Formula & Space group & System & Theory & Remark & Result & observed \\
\hline
RhGa3 & P42/mnm & (100) surface, 9.7 Å film & DFT-r2SCAN & - & mean nearest-neighbour (NN) spacing 2.449 Å; film thickness t from the outermost nuclear positions 8.251 Å; minimum interatomic distance 2.363 Å & - \\
tetragonal Sr$_3$Ca$_4$ & I4/mmm & neutral vacancy on the Sr sublattice (next to 6 Ca and 8 Sr), 35-atom supercell & DFT-HSE06 & - & DOS within ~0.4 eV of E$_F$ 1.076 states/eV per atom & - \\
rhombohedral Ga$_3$AlAs$_3$Sb & R3m & P-on-As substitution (site 2 of 3), 1/12 substitution & DFT-PBEsol & - & ΔE$_{sub}$ -0.05 eV & - \\
tetragonal HfPd$_9$Zn$_2$ & P4/mmm & In-on-Zn substitution, 1/4 substitution & DFT (LDA) & doubtful: it includes the strain energy of another functional's geometry & ΔE$_{sub}$ -0.59 eV & - \\
Zr2S3Se & Pmn21 & sheet, 2 layers & HSE06+D3 & doubtful & valence band maximum below the vacuum level 6.71 eV & ZrS1.5Se0.5 (alloy, P-3m1): ionisation energy = 6.74 eV ((001) face, photoemission threshold) \\
trigonal PtCu$_4$Ga & P$\bar{3}$m1 & (10$\bar{1}$0) surface, 7.2 Å slab & AM05 & - & vacuum work function 4.81 eV & - \\
CaFeSn3 & I4mm & (100) surface, 7.1 Å film & DFT-PBEsol & doubtful: the cells may differ in a second way, such as a distortion that only some of them made, so their differences needn't come from the stated change & surface energy 0.80 J/m2 & - \\
orthorhombic Au$_6$Ag$_2$Ge & Cmmm & (010) surface, 14.1 Å slab & DFT-PBEsol & - & vacuum work function 5.07 eV & - \\
monoclinic Pd$_3$PtNi$_6$ & Pm & - & DFT-PBEsol & - & DOS within ~0.4 eV of E$_F$ 1.492 states/eV per atom; spin polarization P close to the Fermi level -57.88 %; maximum site-projected spin moment 0.782 μB; mixing enthalpy with respect to Pm Pt$_2$Ni$_3$ and Pm Pd$_2$Ni$_3$ 4.566 meV/atom & - \\
monoclinic MgHgZnCdS$_4$ & Pm & - & r2SCAN-L & doubtful: it includes the strain energy of another functional's geometry & mixing enthalpy with respect to R3m MgHgZn$_2$S$_4$ and R3m MgHgCd$_2$S$_4$ -1.188 meV/atom & - \\
monoclinic AuAsO$_3$ & C2/m & neutral F interstitial defect, 30-atom supercell & DFT-HSE06 & - & calculated HOMO-LUMO energy gap ΔE$_{HL}$ 0.000 eV & - \\
rhombohedral Zr$_6$Mn$_7$ & R$\bar{3}$m & (10$\bar{1}$1) surface, 12.5 Å slab & HISS & - & calculated bandgap energy 0.00 eV & - \\
SrRh$_2$Zn & - & (11$\bar{2}$0) slab, ca. 11 Å thick, in the ordered crystal's own setting, outermost Rh sites occupied by Co & DFT-HSE06 & - & vacuum work function 3.37 eV & - \\
monoclinic Rb$_3$FeO$_3$ & C2/m & F-on-O substitution (5-fold site), 1/12 substitution & DFT-HSE06 & - & ΔE$_{sub}$ -1.17 eV & - \\
Sc4Rh2CoZn & R-3m & Ir substituting for Rh, 1 in 8 & DFT-r2SCAN & - & ΔE$_{sub}$ -0.32 eV & - \\
monoclinic Sn$_4$S$_5$SeTe$_2$ & Pm & - & rev-vdW-DF2 & - & DOS within ~0.4 eV of E$_F$ 0.230 states/eV per atom & - \\
Ca5Bi3O12 & P-62m & neutral Ca vacancy (9-fold site), 40-atom cell, from the pure elements & OFR2 & doubtful: it includes the strain energy of another functional's geometry & ΔE$_f$ 6.15 eV & - \\
La3SO3 & R-3 & neutral Cu interstitial, 28-atom cell, from the pure elements & DFT (LDA) & doubtful: it includes the strain energy of another functional's geometry & ΔE$_f$ 0.66 eV & - \\
hexagonal Y$_5$Ge$_3$ & P6$_3$/mcm & Pt-on-Ge substitution, 1/12 substitution & DFT-HSE06 & - & DOS within ~0.4 eV of E$_F$ 0.468 states/eV per atom & - \\
ZrCr2Al4 & I4/mmm & neutral Al-on-Cr antisite, 28-atom cell, from the pure elements & DFT-HSE06 & doubtful: it includes the strain energy of another functional's geometry & ΔE$_f$ -0.86 eV & - \\
tetragonal PdTi$_2$Ge$_2$ & P4/mbm & Pb-on-Ge substitution, 12.5% Pb doping & DFT-r2SCAN & - & a 6.543 Å; c lattice constant 3.820 Å; average distance from the dopant site to its 9 nearest neighbors 2.779 Å; change in cell volume per atom 3.948 % & - \\
cubic CmO$_2$ & Fm$\bar{3}$m & - & DFT-HSE06 & doubtful & DOS within ~0.4 eV of E$_F$ 0.257 states/eV per atom; spin polarization P close to the Fermi level 100 % & - \\
tetragonal AgCuAl$_3$ & I4mm & - & PET-OMat-S (machine-learned potential) & - & ΔE$_f$ -0.08 eV per atom & - \\
tetragonal RuCoNi & I4mm & (110) surface, 10.8 Å slab & HSE03 & - & calculated bandgap energy 0.00 eV & - \\
gallium-III & - & (100) surface, 11.2 Å slab & PET-MAD-S 1.6 (machine-learned potential) & - & surface energy 0.44 J/m2 & Ga (Cmce): mean surface energy = 0.77 J/m² (293 K) \\
monoclinic Bi$_2$Te$_2$Se & P2$_1$/m & (010) surface, 6.5 Å slab & DFT-PBEsol & doubtful: the cell's symmetry or starting geometry may have kept it from a lower structure & valence band maximum below the vacuum level 4.95 eV & - \\
monoclinic SrTa$_2$O$_6$ (strontium metatantalate) & C2/m & - & DFT (LDA) & doubtful: it includes the strain energy of another functional's geometry & ΔE$_f$ -3.33 eV per atom & - \\
monoclinic Ga$_4$NP$_2$As & Pm & neutral antisite As on the P sublattice (site 2 of 2), 32-atom cell, μ$_i$ = μ$_i$(pure element) & PET-OMAD-S (machine-learned potential) & - & ΔE$_f$ 0.29 eV & - \\
tetragonal GaNbO$_4$ (gallium niobate) & I4$_1$md & (110) surface, 9.3 Å slab & r2SCAN+rVV10 & - & valence band maximum below the vacuum level 8.22 eV & - \\
LaAuAsH & P3m1 & (11-20) surface, 13.0 Å film & DFT-HSE06 & - & E$_{vac}$ − E$_{CBM}$ 3.79 eV & - \\
Ta$_6$Al$_7$ & - & (10$\bar{1}$1) slab, approximately 13 Å thick, with Ge on the outermost Al sites & DFT-r2SCAN & - & calculated bandgap energy 0.00 eV & - \\
tetragonal In$_4$BiTe$_3$ & I4/mmm & neutral vacancy on the Te sublattice (site 2 of 2), 32-atom supercell & HISS & - & DOS within ~0.4 eV of E$_F$ 0.309 states/eV per atom & - \\